rVV10 predicts that Ge<sub>2</sub>C<sub>3</sub> (space group R3m, rhombohedral) ((0001) in-plane biaxial strain of -2%) has an electronic DOS in a window of about ±0.2 eV centered on the Fermi energy of 0.152 states/eV per atom, a total energy per atom referenced to zero strain of 10.24 meV per atom and a ⟨σ<sub>∥</sub>⟩ (tension positive) of -7.728 GPa.
Tersoff (force field) predicts that Ge<sub>5</sub>Si<sub>9</sub> (space group R3m, rhombohedral) ((10-10) in-plane biaxial strain of +3%) has a total energy per atom referenced to zero strain of 20.74 meV per atom and a ⟨σ<sub>∥</sub>⟩ (tension positive) of 5.083 GPa.
DFT-LDA predicts that CoRu<sub>3</sub> (space group Imm2, orthorhombic) (uniaxial [010] strain of +1.5%) has an electronic DOS in a window of about ±0.2 eV centered on the Fermi energy of 1.140 states/eV per atom, a ⟨v<sub>F</sub>⟩ of 3.695 10⁵ m/s and a largest atomic spin magnetic moment of 0.000 Bohr magnetons.
MACE-MPA-0 (machine-learned potential) predicts that NiSi (space group P2<sub>1</sub>3, cubic) (at the lattice parameters of RuSi) has an incompressibility of 62 GPa. Experiment gives unstrained NiSi (P213) a bulk modulus of 161 GPa (powder, diamond anvil cell XRD at room temperature).
PBE+D3 gives SnPbO<sub>2</sub> (space group P4mm, tetragonal) (uniaxial [001] strain of -2%) (remark: without LO-TO splitting) a top zone-centre optical mode of 428 cm⁻¹.
vdW-DF2 gives RuZrSr<sub>2</sub>O<sub>6</sub> (space group Pmna, orthorhombic) a cell volume per atom of 14 A^3/atom.
WC predicts that ZnCdMg<sub>4</sub>O<sub>6</sub> (space group P2/m, monoclinic) has a theoretical smallest direct gap of 2.759 eV.
GGA-PBE gives Fe2Co2Ni (space group R3m) an a of 2.509 Å, a c lattice constant of 31.04 Å, a mass density of 8.486 g/cm³, a mean distance to the closest neighbouring atom of 2.488 Å, a minimum first-shell distance around Fe of 2.509 Å and a longest Fe bond length in the first coordination shell of 2.600 Å.
Stillinger-Weber (force field) predicts that ZnTe (space group F-43m, cubic) has a cell volume per atom of 28 A^3/atom. Experimentally, it has a volume of 28.08 Å³/atom (diffraction).
GGA-PBEsol predicts that Cd<sub>3</sub>Au (space group Pm-3m, cubic) ((001) in-plane biaxial strain of -0.8%) has a mass density of 11.61 g/cm³, a mean distance to the closest neighbouring atom of 2.981 Å, a minimum first-shell distance around Cd of 2.981 Å, a longest Cd bond length in the first coordination shell of 3.010 Å and a lattice strain perpendicular to the (001) planes of 1.182 %. In experiments on unstrained Cd3Au (Cu3P type, P63cm), the density is 10.88 g/cm³ (X-ray density, X-ray diffraction).
GGA-PBEsol predicts that Ru<sub>6</sub>ZrSi<sub>6</sub> (space group P6/mmm, hexagonal) (at the lattice parameters of ZrCo<sub>6</sub>Si<sub>6</sub>) has an electronic DOS in a window of about ±0.4 eV centered on the Fermi energy of 0.737 states/eV per atom.
GLLB-SC gives sinoite (Si<sub>2</sub>N<sub>2</sub>O) an electron band mass of 0.48 m_0.
GGA-PBE predicts that Nb3Si5C4Ge4 (space group Pm) has an electronic DOS in a window of about ±0.4 eV centered on the Fermi energy of 0.337 states/eV per atom.
GFN1-xTB (tight binding) predicts that GaAl4P5 (space group R3m) has a G<sub>H</sub> of 38.19 GPa, an isotropic Young's modulus in the Voigt–Reuss–Hill (VRH) scheme of 96.64 GPa, a c<sub>11</sub> of 127.2 GPa, a c<sub>12</sub> of 43.25 GPa, a c<sub>13</sub> of 35.40 GPa and a c<sub>33</sub> of 135.0 GPa.
PBE+D3(BJ) predicts that AlB<sub>3</sub>N<sub>4</sub> (space group Imm2, orthorhombic) (external pressure of 1.5 GPa) has a cell volume per atom of 9 A^3/atom.
DFT-LDA gives RuTaO<sub>4</sub> (space group Cmmm, orthorhombic) an electronic DOS in a window of about ±0.2 eV centered on the Fermi energy of 0.638 states/eV per atom.
MACE-MPA-0 (machine-learned potential) gives ordered Hf<sub>0.5</sub>Ti<sub>0.5</sub>N (space group C2/m, monoclinic) a G<sub>H</sub> of 132.4 GPa, an isotropic Young's modulus in the Voigt–Reuss–Hill (VRH) scheme of 338.8 GPa, a Hill-averaged Poisson ratio of 0.279, a longitudinal sound speed in the polycrystalline material of 6.634 km/s, a v<sub>t</sub> (polycrystal) of 3.672 km/s and an elastic Debye temperature θ<sub>D</sub> of 551.9 K.
GFN1-xTB (tight binding) predicts that ordered In<sub>0.375</sub>Ga<sub>0.625</sub>P (space group P3m1, trigonal) has a c<sub>44</sub> of 26.94 GPa, a Hill-averaged Poisson ratio of 0.296, an empirical-model Hv of 5.093 GPa, a longitudinal sound speed in the polycrystalline material of 5.303 km/s, a v<sub>t</sub> (polycrystal) of 2.856 km/s and an elastic Debye temperature θ<sub>D</sub> of 330.9 K.
r2SCAN+rVV10 predicts that Heusler SnRh<sub>2</sub>Mn has a cell volume per atom of 15 A^3/atom. In the lab, SnRh2Mn (Fm-3m) shows a volume of 15.27 Å³/atom (diffraction).
SevenNet-l3i5 (machine-learned potential) gives hexagonal Na3Sb (space group P63/mmc) (-1.2% biaxial strain in the (11-20) plane) (remark: without LO-TO splitting) a top zone-centre optical mode of 191 cm⁻¹.
SevenNet-l3i5 (machine-learned potential) predicts that ZrHf<sub>2</sub>C<sub>3</sub> (space group P-3m1, trigonal) has a formation energy per atom of -1.0 eV per atom.
GW (G0W0 from PBE) predicts that 2H-GaCuO<sub>2</sub> has a theoretical smallest direct gap of 2.676 eV. Measurements on GaCuO2 (Pna21) find a band gap of 1.47 eV (powder, diffuse reflectance absorption edge).
GGA-PBE predicts that Zn<sub>2</sub>Ag<sub>2</sub>LaNa (space group Cm, monoclinic) (uniaxial ε_[010] = +1.6%, ε<sub>⊥</sub> = 0) has an electronic DOS in a window of about ±0.2 eV centered on the Fermi energy of 0.606 states/eV per atom, a total energy per atom referenced to zero strain of 1.506 meV per atom and a σ (uniaxial, tension positive) of 1.443 GPa.
r²SCAN predicts that Cu (space group Fm-3m) has an electronic DOS in a window of about ±0.2 eV centered on the Fermi energy of 0.283 states/eV per atom and a ⟨v<sub>F</sub>⟩ of 11.51 10⁵ m/s.